Simulation summary

[r²SCAN] K2CuMgBr5 (potassium copper magnesium bromide) (Cmc2_1, No. 36): bandgap (r2SCAN, SOC not included) = 2.39 eV
[r²SCAN] SrY2Si3O10 (P2_1/m, No. 11): bandgap (r2SCAN, SOC not included) = 5.40 eV
[r²SCAN] Ba2LaAg5O6 (barium lanthanum silver oxide) (C2/m, No. 12): bandgap (r2SCAN, SOC not included) = 1.23 eV
[r²SCAN] LiBaLaS3 (Pnma): bandgap (r2SCAN, SOC not included) = 2.23 eV
[r²SCAN] Bi2In4S9 (P21/m): bandgap (r2SCAN, SOC not included) = 2.04 eV
[r²SCAN] Li3Ge3P7 (P21/m): bandgap (r2SCAN, SOC not included) = 0.87 eV
[r²SCAN] YS2Br2 (P-1): bandgap (r2SCAN, SOC not included) = 1.72 eV
[r²SCAN] Rb2KRhF6 (I4/m): bandgap (r2SCAN, SOC not included) = 2.78 eV
[r²SCAN] BaNi(PO4)2 (P-3): bandgap (r2SCAN, SOC not included) = 1.60 eV
[r²SCAN] potassium indium pyrophosphate (KInP2O7) (P2_1/c, No. 14): bandgap (r2SCAN, SOC not included) = 4.84 eV
[r²SCAN] RbTl2BrF2 (P2_1/m, No. 11): bandgap (r2SCAN, SOC not included) = 3.41 eV
[r²SCAN] CaH2P4O12 (P2_1/c, No. 14): bandgap (r2SCAN, SOC not included) = 6.60 eV
[r²SCAN] SrHfS3 (C2/m): bandgap (r2SCAN, SOC not included) = 1.42 eV
[r²SCAN] C2H8FN4O4P (Cc, No. 9): bandgap (r2SCAN, SOC not included) = 5.57 eV
[r²SCAN] CsYCdSe3 (cesium yttrium cadmium selenide) (Cmcm, No. 63): bandgap (r2SCAN, SOC not included) = 2.70 eV [experiment: optical gap 2.54 eV (for light along the 11.1 Å axis, at an unstated temperature, by optical absorption, on a single crystal)]
[r²SCAN] lithium metatantalate (LiTaO3) (P-1, No. 2): bandgap (r2SCAN, SOC not included) = 4.79 eV [experiment: LiTaO3 (R3c): band gap 4.8 eV]
[r²SCAN] In2SnBr6 (R3): bandgap (r2SCAN, SOC not included) = 2.19 eV
[r²SCAN] Bi4(P2S6)3 (P2_1/c, No. 14): bandgap (r2SCAN, SOC not included) = 1.99 eV
[r²SCAN] SbPF6 (Pm): bandgap (r2SCAN, SOC not included) = 5.14 eV
[r²SCAN] Rb2AgTaS4 (rubidium silver tantalum sulfide) (Fddd, No. 70): bandgap (r2SCAN, SOC not included) = 2.83 eV
[r²SCAN] C8H16CaO9P2 (C2/c, No. 15): bandgap (r2SCAN, SOC not included) = 4.39 eV
[r²SCAN] barium zinc germanate (BaZnGeO4) (P6_3, No. 173): bandgap (r2SCAN, SOC not included) = 3.64 eV
[r²SCAN] Hg2SnSiP4 (I-4, No. 82): bandgap (r2SCAN, SOC not included) = 0.78 eV
[r²SCAN] Sr3CaBi2O9 (P-1): bandgap (r2SCAN, SOC not included) = 1.43 eV
[r²SCAN] antimonic oxide (Sb2O5) (Pbam, No. 55): bandgap (r2SCAN, SOC not included) = 0.14 eV [experiment: Sb2O5 (phase not stated): band gap 3.0 eV (anodic passive film on the metal)]
[r²SCAN] SrBiBS4 (P2_1/m, No. 11): bandgap (r2SCAN, SOC not included) = 1.97 eV
[r²SCAN] Cs2RbNp3O12 (R-3m): bandgap (r2SCAN, SOC not included) = 1.20 eV
[r²SCAN] Ge3Se2I2 (C2/m, No. 12): bandgap (r2SCAN, SOC not included) = 0.87 eV
[r²SCAN] CsKLi4Sb2 (Pmm2): bandgap (r2SCAN, SOC not included) = 1.20 eV
[r²SCAN] NaAg2PS4 (I-42m, No. 121): bandgap (r2SCAN, SOC not included) = 2.03 eV
[r²SCAN] K3BiCd2O6 (C2/m): bandgap (r2SCAN, SOC not included) = 1.60 eV
[r²SCAN] barium zinc oxysulfide (BaZnOS) (Pca2_1, No. 29): bandgap (r2SCAN, SOC not included) = 2.30 eV [experiment: BaZnOS (Cmcm): optical gap 3.9 eV (give or take 0.3, at an unstated temperature, by diffuse-reflectance spectroscopy)]